Simulation summary

BEEF-vdW predicts that the (010) surface of Mg2Cd3Se2Te3 (space group Cm) (4.5 Å film) (remark: doubtful: it includes the strain energy of another functional's geometry) has a γ_surf of 0.28 J m-2. r2SCAN+rVV10 predicts that a neutral B vacancy in VB2F8 (space group C2/m) (33-atom cell) has a total spin magnetic moment of the cell of 6 μ_B and a highest spin magnetic moment among all atomic sites of 2.264 μ_B. PBEsol predicts that tetragonal Ba₅InSi₂ (space group I4/mcm) has a D(E) averaged from about 0.4 eV below to about 0.4 eV above EF of 0.885 states/eV per atom. r²SCAN predicts that a (101) thin film of Sr₆Sb₃O₂ (~15 Å thick, indexed on the ordered crystal's axes, outermost O replaced by C) has a D(E) averaged from about 0.2 eV below to about 0.2 eV above EF of 0.792 states/eV per atom. PBEsol predicts that Co2Cu3AgAl4 (space group Amm2) has a formation energy of 0.11 eV atom⁻¹. HSE06 predicts that an As_{Te} center in chalcopyrite silver gallium ditelluride (25% As substitution) has a calculated largest Eg near the Fermi energy of 0.863 eV and a calculated HOMO-LUMO gap of 0.000 eV. When undoped AgGaTe2 (I-42d) is measured, the band gap is 1.32 eV. vdW-DF2 predicts that the (010) monoclinic Cu₂GeO₃ surface (space group Cc) (5.3-Å-thick slab) has a VBM depth below vacuum of 6.19 eV. r²SCAN predicts that the (010) monoclinic TiCoSi surface (space group P2₁/m) (7.3-Å-thick slab) has a D(E) averaged from about 0.2 eV below to about 0.2 eV above EF of 0.786 states/eV per atom. r²SCAN gives hexagonal KNa₂ (space group P6₃/mmc) an atomic volume of 49.3 Å³/atom. Experimentally, KNa2 (P63/mmc) has a volume of 49.76 Å³/atom (diffraction). EV93 gives the (100) orthorhombic Cd₃S₂Te surface (space group Imm2) (8.5-Å-thick slab) an EA of 3.45 eV. r²SCAN gives a neutral Mg vacancy in Sr2MgAu4Si3 (space group P-4m2) (40-atom cell, from the pure elements) (remark: doubtful: it includes the strain energy of another functional's geometry) a formation energy of 0.69 eV. r²SCAN gives an As_{Te} center in monoclinic Ag₂SnSe₂Te (space group Cm) (1 out of 6) a substitution energy of 0.64 eV.